First-principles data

formula  space group  case  functional  remark  result  expt.
Co₄Be₃B  Im3̄m, #229  -  r²SCAN  -  volumetric mass density 6.99 g/cc; cohesive energy per atom 4.76 eV/atom; DOS(EF) 0.70 per eV per atom  -
Rb2LiLu(BO3)2  P-3m1  -  HSE06  -  enthalpy of formation -2.51 eV/atom  -
FeCrO4  I-4m2  -  r2SCAN+U  the magnetic order is undecided  magnetization M 0.67 Bohr magnetons per atom  -
perovskite CaNiH₃  -  -  PBEsol  -  mean atomic volume 8.4 Å³/atom  volume = 8.96 Å³/atom (diffraction)
MoP  I4₁md, #109  -  r²SCAN  -  Mo d-band centre (occupied states only) -3.43 eV  -
MgNiSe₂  P3̄m1, #164  -  r²SCAN  -  maximum magnetic moment on an individual atom 1.39 Bohr magnetons; magnetization 0.00 T; lowest energy among non-FM spin configurations, referenced to FM -36 meV per magnetic atom  -
NaNi₂AlO₆  Cmcm, #63  -  r2SCAN+rVV10  -  theoretical minimum vertical gap between the valence and conduction bands 1.84 eV  -
Rb₂HgZnF₆  Fm3̄m, #225  -  PBE0  -  enthalpy of formation -2.38 eV/atom  -
LiBPO4F  P21  compare: mixture  PBEsol against the same mixture  -  PBEsol decomposition energy ΔE_decomp (compound minus competing-phase mixture) 15 meV atom⁻¹  -
Sr₄Be₃Ge₃F₂  R3m, #160  -  r²SCAN  -  volumetric mass density 4.26 g/cc; energy above the lowest-energy combination of other phases 48 meV atom⁻¹; cohesive energy per atom 4.04 eV/atom; DOS(EF) 0.17 per eV per atom  -
SrLaNiO4  I4mm  -  r²SCAN  -  energy required to liberate one O₂ molecule 3.43 eV per molecule; first-step weight loss due to O₂ release 1.6 %  -
Mn₂F₅  P1̄, #2  -  r2SCAN+U  -  volumetric mass density 3.65 g/cc; energy above the lowest-energy combination of other phases -5 meV atom⁻¹  Mn2F5 (phase not stated): density = 3.93 g/cm³ (powder, X-ray density from the cell, X-ray diffraction)
Sr2RhH5  P4/nmm  -  PBE  -  enthalpy of formation -0.56 eV/atom  -
Li₃MoBr₆  R32, #155  -  r2SCAN+D4  -  magnetization M 0.00 Bohr magnetons per atom  -
AgBa₂SbO₆  I4/m, #87  -  r2SCAN+rVV10  -  volumetric mass density 6.93 g/cc; cohesive energy per atom 4.73 eV/atom  -
Co4N  Cmcm  -  PBE  -  magnetization M 1.09 Bohr magnetons per atom  -
KAg₂AsO₄  I4̄2m, #121  -  HSE06  -  theoretical minimum vertical gap between the valence and conduction bands 2.77 eV  -
ZrF₃  P6₃/mcm, #193  -  r2SCAN+rVV10  -  magnetization M 0.00 Bohr magnetons per atom  -
CaP₄  P2₁/c, #14  -  HSE06  -  theoretical VBM–CBM gap 1.09 eV  -
SrLaAuO4  I4mm  -  HSE06  -  maximum magnetic moment on an individual atom 0.16 Bohr magnetons; magnetization 0.03 T; lowest energy among non-FM spin configurations, referenced to FM 0.0 meV per magnetic atom  -
double perovskite Ba₂FeMoO₆  -  -  PBE  -  mean atomic volume 13.4 Å³/atom  volume = 13.13 Å³/atom (diffraction)
LaRhTe  P3m1, #156  -  r²SCAN  -  mean atomic volume 25.1 Å³/atom  -
Sr₂FeCuAs₂F₂  Pccm, #49  -  r²SCAN  -  magnetization M 0.00 Bohr magnetons per atom  -
La4Ni3O9  Immm  -  r²SCAN  -  volumetric mass density 7.09 g/cc; energy above the lowest-energy combination of other phases 53 meV atom⁻¹; cohesive energy per atom 6.14 eV/atom  -